Simulation summary

Task: estimate the EAM (force field) result for tetragonal Fe2Co2Ni (space group I4mm).
Answer: lowest zone-center optical phonon frequency (negative if imaginary) 120.4 cm⁻¹

Task: estimate the r2SCAN result for Fe_Cr in A15 Cr3Rh (space group Pm-3n) (1 out of 24) (remark: doubtful: the cells may be in different spin or electronic states, so their differences needn't come from the stated change).
Answer: mean density of states in a window of roughly ±0.4 eV centred on EF 0.975 states/eV per atom

Q: What does AM05 give for V_Al (q = 0) in cubic La3AlO (space group Pm-3m) (40-atom host supercell, chemical potentials taken from the elemental phases) (remark: doubtful: it includes the strain energy of another functional's geometry)?
A: The formation energy E_f is 2.62 eV.

Q: What does mBEEF give for Te_i (q = 0) in 2H-niobium ditelluride (supercell of 24 atoms)?
A: The mean density of states in a window of roughly ±0.4 eV centred on EF is 0.429 states/eV per atom.

Q: What does WC give for cubic AuCr4GaS8 (space group F-43m) (remark: not the ground state)?
A: The max. atomic spin moment ms is 3.054 μB.

Task: estimate the OFR2 result for V_Pt (q = 0) (next to 8 Pd and 4 Pt) in monoclinic Pt3Pd4Au (space group C2/m) (supercell of 32 atoms).
Answer: mean density of states in a window of roughly ±0.4 eV centred on EF 1.485 states/eV per atom

Q: What does PBEsol give for the (0001) facet of hexagonal CrCo3 (space group P6_3/mmc) (5.9 Å thick film) (remark: doubtful)?
A: The average nearest-neighbor distance is 2.384 Å, the vertical distance between the film's topmost and bottommost nuclei is 3.856 Å and the minimum nearest-neighbour distance is 2.383 Å.

Task: estimate the rev-vdW-DF2 result for monoclinic Pb2HgO2Cl2 (space group C2/m).
Answer: cell volume per atom 22.0 A^3/atom

Q: What does r2SCAN+SOC give for V_Sc (q = 0) (site 5 of 5) in tetragonal MgSc14Hf (space group P4/mmm) (32-atom host supercell, chemical potentials taken from the elemental phases) (remark: doubtful: it includes the strain energy of another functional's geometry)?
A: The formation energy E_f is 1.96 eV.

Task: estimate the MACE-MPA-0 (machine-learned potential) result for monoclinic Sr2Sb2O2S3 (space group C2/m).
Answer: E_f -1.60 eV per atom

Q: What does PBEsol give for P_Te in trigonal HgZn3S3Te (space group P3m1) (1 out of 4) (remark: doubtful: the moment doesn't fit the electron count, so bands are partly filled on this k-mesh)?
A: The net spin magnetic moment per cell is 0.556 μB and the max. atomic spin moment ms is 0.082 μB.

Q: What does HSE06 give for a neutral Sb vacancy (site 2 of 3) in Ga2PSb (space group P1) (24-atom cell, from the pure elements) (remark: doubtful: it includes the strain energy of another functional's geometry)?
A: The formation energy E_f is 2.77 eV.

Task: estimate the PBEsol result for In substituting for Ti in TiCoSi (space group P-62m) (1 in 9).
Answer: substitutional energy 2.90 eV

Q: What does r2SCAN+SOC give for Zn_In in orthorhombic Pd5In2Ge (space group Pbam) (1 out of 8) (remark: doubtful: it includes the strain energy of another functional's geometry)?
A: The substitutional energy is 0.13 eV.

Task: estimate the r2SCAN+rVV10 result for Mg_Ti in orthorhombic perovskite barium titanate (1 out of 8).
Answer: substitutional energy 6.34 eV

Q: What does PET-OMat-S (machine-learned potential) give for Ge substituting for C (site 2 of 2) in Ti4C3O (space group Cmmm) (1 in 12)?
A: The substitutional energy is 3.48 eV.

Q: What does HSE06 give for Na_Cu in stannite Cu2CdSnTe4 (1 out of 8) (remark: doubtful: it includes the strain energy of another functional's geometry)?
A: The substitutional energy is -0.68 eV.

Q: What does r2SCAN give for Cl_Te (site 1 of 5) in trigonal Hf3ZrSe3Te5 (space group P3m1) (1 out of 20)?
A: The mean density of states in a window of roughly ±0.4 eV centred on EF is 0.242 states/eV per atom.

Q: What does PET-OMAD-S (machine-learned potential) give for orthorhombic AuSnSb (space group Pbca) (remark: without LO-TO splitting)?
A: The highest-frequency Γ mode without LO–TO splitting is 170 cm⁻¹.

Q: What does r2SCAN+rVV10 give for hexagonal Sc3RhAl3Si2 (space group P-62m)?
A: The E_f is -0.92 eV per atom.

Task: estimate the v2-sregTM result for the (001) facet of tetragonal Sc4In2O (space group I4/mmm) (15.1 Å thick film).
Answer: work function Φ 3.64 eV

Q: What does r2SCAN give for Pt_Li in ferroelectric lithium tantalate (space group R3c) (1 out of 8)?
A: The computed max. energy gap near EF is 1.349 eV and the computed occupied-unoccupied gap is 1.349 eV.
In the lab, undoped LiTaO3 (R3c) shows a band gap of 4.5 eV (UV absorption edge).

Task: estimate the PBEsol result for the (010) facet of monoclinic Sr2Ag2In (space group C2/c) (12.2 Å thick film).
Answer: γ_surf 0.76 J/m^2

Q: What does rev-vdW-DF2 give for the (110) facet of tetragonal Pt3Pd2 (space group I4/mmm) (7.8 Å thick film)?
A: The work function Φ is 5.63 eV.

Task: estimate the r2SCAN+rVV10 result for the (001) facet of pyrite-type iron ditelluride (space group Pa-3) (9.3 Å thick film).
Answer: γ_surf 1.00 J/m^2

Task: estimate the LDA result for the (010) facet of monoclinic SnGe4C (space group Cm) (5.7 Å thick film).
Answer: mean density of states in a window of roughly ±0.2 eV centred on EF 0.533 states/eV per atom

Task: estimate the optB88-vdW result for the (010) surface of Ba2HgAsSb (space group P21/m) (14.1 Å film).
Answer: valence band maximum below the vacuum level 3.95 eV

Q: What does PBEsol give for the (100) facet of tetragonal HfMn2P2 (space group I4/mmm) (3.8 Å thick film)?
A: The net magnetic moment μ is 0.91 μB per atom.

Q: What does LDA give for the (0001) surface of Nb3W (space group R-3m) (3.7 Å film)?
A: The mean density of states in a window of roughly ±0.2 eV centred on EF is 1.151 states/eV per atom.

Task: estimate the HSE12s result for a (100)-oriented slab of Ca2CuFeO3S (thickness t ≈ 8 Å).
Answer: max. atomic spin moment ms 4.253 μB

Q: What does SevenNet-0 (machine-learned potential) give for Mg_In in cubic Zr6AgIn (space group Pm-3) (1 out of 4)?
A: The substitutional energy is 0.99 eV.

Task: estimate the r2SCAN result for a neutral Cu-on-Mg antisite (next to 5 Cu and 3 Ir) in Mg3IrCu2 (space group P-3m1) (48-atom cell).
Answer: average outward relaxation of the first-neighbor shell around the defect -0.132 Å and maximum atomic displacement in the host lattice 0.331 Å